Calculated properties

formula; symmetry; case; method; volume per atom [Å^3/atom]; experiment
CrAgLiO₄; I-4; -; vdW-DF2; 16; -
ordered Si₀.₅Ge₀.₅C; P3m1; at 4 GPa; GFN1-xTB (tight binding); 12; -
Al₂Ir₄WMo; P4/mmm; -; PBEsol; 14; -
Al₃Mo₂; I4/mmm; +1.2% biaxial strain in the (001) plane; HSE06; 15; -
Sn₂Ir; Fm-3m; +0.8% biaxial strain in the (001) plane; PET-MAD-S 1.6 (machine-learned potential); 22; unstrained Sn2Ir (Fm-3m): volume 21.22 Å³/atom (diffraction)
Ag₂La₂CaSrS₆; Pm; -; r2SCAN; 24; -
TlNa₂PO₄; I-42m; -; r2SCAN; 14; -
Cu₂Ni₃Co₃Nb₄; Pm; -1.6% biaxial strain in the (001) plane; PBEsol; 12; -
Hg₃Pt₃La₂; Amm2; -; optB88-vdW; 22; -
SnZnBeGeP₄; Ama2; -; PET-MAD-S 1.6 (machine-learned potential); 20; -
SrCaMg4Al4N8; P1; +0.75% biaxial strain in the (001) plane; PBEsol; 12; -
ScAu2O4; I41/a; -; r2SCAN; 12; -